Simulation summary

With MACE-MPA-0 (machine-learned potential), we obtain for monoclinic W5V2 (C2/m) a volume per atom of 15.4 Å3/atom.
Calculations on tetragonal Cu2AgSc2 (I4/mmm) with HSE06 yield a volume per atom of 17.3 Å3/atom.
Calculations on orthorhombic Sn4Pd (Ccce) (uniaxially strained by +1% along [100]) with PET-MAD-S 1.6 (machine-learned potential) yield a volume per atom of 24.3 Å3/atom. In experiments on unstrained Sn4Pd (Ccce), the volume is 23.55 Å³/atom (diffraction).
Calculations on tetragonal BiLa (P4/mmm) with r2SCAN yield a volume per atom of 32.4 Å3/atom.
Calculations on rhombohedral Pb2Nb3Ti3 (R32) with r2SCAN yield a volume per atom of 18.8 Å3/atom.
Calculations on tetragonal ZnRh5Fe4 (P4/mmm) with PBEsol yield a volume per atom of 13.0 Å3/atom.
With PBEsol, we obtain for tetragonal Pb2MgCaP4 (I-4) a volume per atom of 28.2 Å3/atom.
Calculations on orthorhombic GaAlNb6C2 (Amm2) (biaxially strained by +3% in the (010) plane) with PBEsol yield a volume per atom of 15.1 Å3/atom.
With PET-OMat-S (machine-learned potential), we obtain for tetragonal In3ZnCo4 (P4/mmm) a volume per atom of 14.4 Å3/atom.
Calculations on monoclinic Ni5PtCoPd3 (Pm) (biaxially strained by +3% in the (001) plane) with EAM (force field) yield a volume per atom of 12.9 Å3/atom.
Calculations on monoclinic Ti6C3S2 (C2/m) (biaxially strained by -2% in the (100) plane) with MACE-MPA-0 (machine-learned potential) yield a volume per atom of 12.8 Å3/atom.
Calculations on tetragonal NiSr2SO6 (I4/m) with r2SCAN yield a volume per atom of 10.7 Å3/atom.
With r2SCAN, we obtain for Ge6SiC (P3m1) (-1.2% biaxial strain in the (0001) plane) a volume per atom of 19.4 Å3/atom.
Calculations on rhombohedral Al3In4P6Sb (R3m) with r2SCAN yield a volume per atom of 24.6 Å3/atom.
Calculations on orthorhombic RhW (Pmma) with HSE06 yield a volume per atom of 14.4 Å3/atom.
With PBEsol, we obtain for CaCu3PdZn2 (Fmm2) (-0.8% biaxial strain in the (001) plane) a volume per atom of 14.7 Å3/atom.
Calculations on orthorhombic Ti4Bi2NaCsO12 (Amm2) with SevenNet-0 (machine-learned potential) yield a volume per atom of 14.7 Å3/atom.
Calculations on monoclinic Ta3TiSSe7 (Pm) with r2SCAN+D3(BJ) yield a volume per atom of 22.0 Å3/atom.
With PBEsol, we obtain for Ti3Ru2NiGa2Al (Amm2) a volume per atom of 14.3 Å3/atom.
With PBEsol, we obtain for tetragonal Ga4PAsSb2 (I-42m) a volume per atom of 24.8 Å3/atom.
Calculations on orthorhombic Cu2MgO3 (Pmmn) (uniaxially strained by +0.5% along [100]) with PET-OMAD-S (machine-learned potential) yield a volume per atom of 9.9 Å3/atom. In the lab, unstrained Cu2MgO3 (Pmmn) shows a volume of 9.94 Å³/atom (diffraction).
With HSE06, we obtain for trigonal PtLaSbO6 (P-31c) a volume per atom of 13.8 Å3/atom.
Calculations on Sn2GeSSe5 (P3m1) with rVV10 yield a volume per atom of 25.2 Å3/atom.
Calculations on rhombohedral BiSnNi (R-3m) with HSE06+D3(BJ) yield a volume per atom of 21.4 Å3/atom.